First-principles data

With LDA, we obtain for a sheet of GeS a hole mass (harmonic mean over directions) of 0.178 m_e and a mean in-plane Young's modulus of the sheet of 39.76 N/m.
Calculations on cubic Li1 Pd2 Sn1 in Fm-3m with r2SCAN yield a lattice constant a of 6.297 Å, a density of 9.005 g/cm³ and a mean distance to the nearest neighbour of 2.727 Å. In the lab, it shows a = 6.264 Å (Heusler L21, 300 K, powder XRD).
Calculations on trigonal Cr1 Mo2 in P-3m1 with PBE yield a formation energy of 0.41 eV/atom.
With PBE, we obtain for trigonal Se1 Sn1 Ti1 in P3m1 a formation energy of -0.52 eV/atom.
With LDA, we obtain for rhombohedral nickel(II) telluride in R-3m a calculated band gap of 0.00 eV.
Calculations on 3R-ScAgO2 with PBEsol yield a calculated band gap of 2.19 eV. In experiments on it, the optical gap is 3.8 eV (powder, diffuse reflectance).
Calculations on tetragonal Co2 Fe2 Ni7 Ti1 in P-4m2 with MACE-MPA-0 (machine-learned potential) yield an elastic constant C44 of 134.9 GPa, a Poisson's ratio (Hill average) of 0.285, a longitudinal speed of sound in a polycrystal of 6.344 km/s, a transverse speed of sound in a polycrystal of 3.479 km/s and an elastic Debye temperature of 512.8 K.
With PBE+D3(BJ), we obtain for trigonal ordered HgS0.5Se0.5 in P3m1 a calculated band gap of 0.00 eV.
Calculations on FeS in P63/mmc with LDA (remark: doubtful) yield a magnetic moment of 0.00 μB/atom.
With MEAM (force field), we obtain for 2H-silicon carbide (starting from the wurtzite structure) an energy relative to the P3m1 structure of 3.53 meV/atom.
With PBE, we obtain for TaNb3N4 in P-6m2 (+1.5% biaxial strain in the (0001) plane) (remark: doubtful) a density of states within about 0.2 eV of the Fermi level of 0.105 states/eV per atom.
With WC, we obtain for rhombohedral Al1 Hf2 Zr3 in R32 a density of states within about 0.2 eV of the Fermi level of 0.894 states/eV per atom.
With r2SCAN, we obtain for monoclinic Co8 Pd1 Ru1 in P2/m (under biaxial strain of -3% in the (010) plane, other dimensions fixed) a magnetic moment of 1.53 μB/atom.
With HSE06@PBE, we obtain for ZnCdIn4Se8 in C2 (-0.5% uniaxial strain along [001]) a calculated smallest direct gap of 1.729 eV.
With vdW-DF-C09, we obtain for MgZnO2 in P3m1 (-3% uniaxial strain along [0001]) a volume of 11.8 Å³/atom.
Calculations on a two-dimensional crystal of ordered Hf0.4Zr0.6S2 with HSE06@PBE yield a calculated smallest direct gap of 2.250 eV.
Calculations on Ge2Sn9C in P3m1 with PBEsol yield a formation energy of 0.42 eV/atom.
With r2SCAN, we obtain for hexagonal Cu1 Sn3 Zr5 in P6_3/mcm a density of states within about 0.4 eV of the Fermi level of 0.740 states/eV per atom.
With GFN1-xTB (tight binding), we obtain for hexagonal Nb1 S8 W3 in P-6m2 a bulk modulus of 60 GPa.
Calculations on TiTaAl6 in Cmmm (+3% biaxial strain in the (010) plane) with r2SCAN yield a volume of 16.4 Å³/atom.
Calculations on hexagonal tantalum mononitride in P6_3/mmc (cell parameters taken from HfN) with r2SCAN (remark: doubtful) yield a mean Fermi velocity of 5.063 10⁵ m/s.
Calculations on tetragonal Ge3 Hf1 Si3 W2 in I4mm with PET-OMat-S (machine-learned potential) yield a formation energy of -0.16 eV/atom.
With LDA, we obtain for Li2PdAu in Fm-3m a volume of 12.7 Å³/atom.
With PBEsol, we obtain for GdPd3 in Pm-3m (-0.8% biaxial strain in the (110) plane) a volume of 16.8 Å³/atom. When unstrained GdPd3 (Pm-3m) is measured, the volume is 16.98 Å³/atom (diffraction).
With PET-MAD-S 1.6 (machine-learned potential), we obtain for Cd2ZnS2Se in Cm a formation energy of -0.85 eV/atom.
With r2SCAN, we obtain for KAlF4 in I-4m2 a mean electronic relative permittivity of 1.770.
Calculations on rhombohedral Al2 Ba1 Hf1 O6 in R32 with LDA (remark: doubtful: it includes the strain energy of another functional's geometry) yield a formation energy of -3.29 eV/atom.
With r2SCAN, we obtain for hexagonal B6 Mg2 W1 in P6/mmm (+2% (0001) biaxial strain) a density of states within about 0.2 eV of the Fermi level of 0.240 states/eV per atom.
Calculations on monoclinic Al1 As4 In5 P1 Sb1 in Pm with PBEsol yield a formation energy of -0.20 eV/atom.
With MACE-MPA-0 (machine-learned potential), we obtain for tetragonal Ba1 O6 Sn1 Sr1 Ti1 in P4_2/mmc a formation energy of -2.80 eV/atom.
With PET-MAD-S 1.6+D3(BJ) (machine-learned potential), we obtain for rhombohedral ordered Cd0.5Zn0.5S in R3m a volume of 22.0 Å³/atom.
With PBEsol, we obtain for In3Al5 in P2/m (remark: doubtful: the cells may differ in a second way, such as a distortion that only some of them made, so their differences needn't come from the stated change) a density of states within about 0.2 eV of the Fermi level of 0.393 states/eV per atom.